DFT results

Compound	Space group	System	Functional	Remark	Result	lab value
Si4GeC3	P-43m	Sn substituting for Si, 1 in 16	DFT (PBE)	-	substitution energy 1.59 eV	-
Li4AgCl5	I4/mmm, tetragonal	(100) slab, 5.6 Å thick	DFT (PBE)	-	conduction band minimum below the vacuum level 3.40 eV	-
PbGeAs2	Cm, monoclinic	2D slab, 2-layer	PBE+D3(BJ)	-	average nearest-neighbor distance 2.583 Å; thickness excluding van der Waals radii 12.02 Å; avg. interlayer spacing 6.455 Å	-
ordered Mg2.5Zn0.5Al	Amm2, orthorhombic	-	DFT (PBEsol)	-	enthalpy of formation 0.01 eV per atom	-
ordered Ge0.5Si0.5O2	Pc, monoclinic	(010) slab, 14.1 Å thick	DFT (PBE)	-	calculated bandgap 2.90 eV	-
NaLiSi4N6	Cm	-	r²SCAN+D3(BJ)	-	volume per atom 10.1 Å³ per atom	-
B2 NiAl	Pm-3m	(110) surface, 16.2 Å film	DFT (PBEsol)	-	density of states within about 0.2 eV of the Fermi energy 0.485 states/eV per atom	-
Sr2Si	Pnma, orthorhombic	(010) slab, 10.2 Å thick	HSE06@PBE	-	IP 2.78 eV	-
MgZnO2	R3m	-	DFT (PBE)	-	calculated lowest direct bandgap 1.657 eV	MgZnO2 (alloy, P63mc): band gap 4.5 eV (film)
MoReSe4	Cm, monoclinic	-	DFT-LDA	-	density of states within about 0.2 eV of the Fermi energy 0.430 states/eV per atom	-
WTiO4	I-4m2, tetragonal	(100) slab, 7.8 Å thick	DFT-LDA	-	work function Φ 4.26 eV	-
ordered Sn0.2Si0.3Ge0.5	Cm, monoclinic	neutral vacancy on the Sn sublattice (VSn), 30 atoms per supercell, pure elements as reference	DFT-LDA	doubtful: it includes the strain energy of another functional's geometry	formation enthalpy 2.65 eV	-
KAsF6	R-3, rhombohedral	(11-20) slab, 11.1 Å thick	DFT (PBEsol)	-	IP 9.56 eV	-
RuNiSi4	P4/mmm	-	DFT (PBE)	-	density of states within about 0.2 eV of the Fermi energy 0.360 states/eV per atom	-
In3Ga2P3As2	Imm2, orthorhombic	(010) slab, 8.1 Å thick	SevenNet-0 (machine-learned potential)	-	surface energy σ 0.51 J m⁻²	-
H4MgCdO4	C2/m, monoclinic	-	DFT-LDA	doubtful: it includes the strain energy of another functional's geometry	ΔH_mix relative to H2CdO2 (P-3m1) and H2MgO2 (P-3m1) 10.52 meV/atom	-
NaCl	-	(110) slab, 9.9 Å thick	GLLB-SC	-	calculated lowest direct bandgap 9.386 eV	bulk NaCl (NaCl structure, Fm-3m): band gap 8.6 eV
CdSnTe3	R3m	-	DFT (r2SCAN)	-	a 4.344 Å; c 28.09 Å	-
Ge4SSe2Te	R3m, rhombohedral	neutral Te self-interstitial (Te(i)), 32-atom simulation cell	PBE0	-	calculated largest Eg near the Fermi energy 1.205 eV; calculated highest occupied to lowest unoccupied eigenvalue gap 1.205 eV	-
zinc-blende SiGe	F-43m	(110) surface, 11.9 Å film, hydrogen-capped	DFT (r2SCAN)	-	IP 4.66 eV	-
orthorhombic TiNiSi	-	(001) slab, 14.1 Å thick	DFT (PBE)	-	average nearest-neighbor distance 2.399 Å; film thickness (nucleus to nucleus) 12.79 Å; shortest interatomic distance 2.273 Å	-
ordered AlS0.5Se0.5	P-6m2, hexagonal	-	PBE+D3(BJ)	-	hole effective mass mh* harmonically averaged over directions 0.509 mₑ; Hill shear modulus 19.70 GPa; modulus of elasticity (Hill average) 49.29 GPa; elastic constant C11 101.5 GPa; elastic constant C12 27.23 GPa; elastic constant C13 10.01 GPa	-
fluorite CdF2	-	(110) slab, 15.2 Å thick	r²SCAN+D3(BJ)	-	conduction band minimum below the vacuum level 4.04 eV	CdF2 (fluorite, Fm-3m): electron affinity 4 eV (single crystal, photoemission yield)
HgCd2S2Se	P3m1, trigonal	Cu substituting for Cd (CuCd) (next to 4 S), sublattice concentration 1/8	hybrid DFT (HSE06)	doubtful	M_tot per cell 0.000 μB; max. atomic spin moment ms 0.000 μB	-
SrZn2Sb2	P-3m1, trigonal	(11-20) slab, 4.5 Å thick	DFT (r2SCAN)	doubtful: it includes the strain energy of another functional's geometry	surface energy σ 0.45 J m⁻²	-
Y4Sc2In2SN7	I4mm, tetragonal	middle pair	PET-OMat-S (machine-learned potential)	-	E_int of the pair (< 0 for attraction) 1.151 eV	-
TiAl	Pmmm, orthorhombic	-	MACE-MPA-0 (machine-learned potential)	-	volume per atom 16.6 Å³ per atom	-
CdCl2	R-3m, rhombohedral	2D slab, 3-layer	HSE06@PBE	-	calculated lowest direct bandgap 5.005 eV	bulk CdCl2 (R-3m): band gap 6.4 eV (single crystal, near-normal-incidence reflectance)
Ca3Ag3AsP2	P-6, hexagonal	-	SevenNet-0 (machine-learned potential)	-	polycrystalline shear wave velocity 2.108 km/s; Debye temperature (elastic) 256.5 K	-
MnZnF4	Cmmm, orthorhombic	neutral vacancy on the F sublattice (VF) (next to 2 Mn and 1 Zn), 24-atom simulation cell	DFT (PBE)	-	M_tot per cell 19 μB; max. atomic spin moment ms 4.563 μB	-
Li2SnWO6	R3, rhombohedral	Hg substituting for Li (HgLi) (site 1 of 2), sublattice concentration 1/8	DFT (r2SCAN)	-	a 5.215 Å; c 13.77 Å; doped-site bond distance d_avg, averaged over the 3 nearest neighbours 2.188 Å; relative change in mean atomic volume 3.863 %	-
ScCl3	R-3, rhombohedral	2D slab, 1 ML	DFT-LDA	doubtful	hole effective mass mh* harmonically averaged over directions 0.736 mₑ	-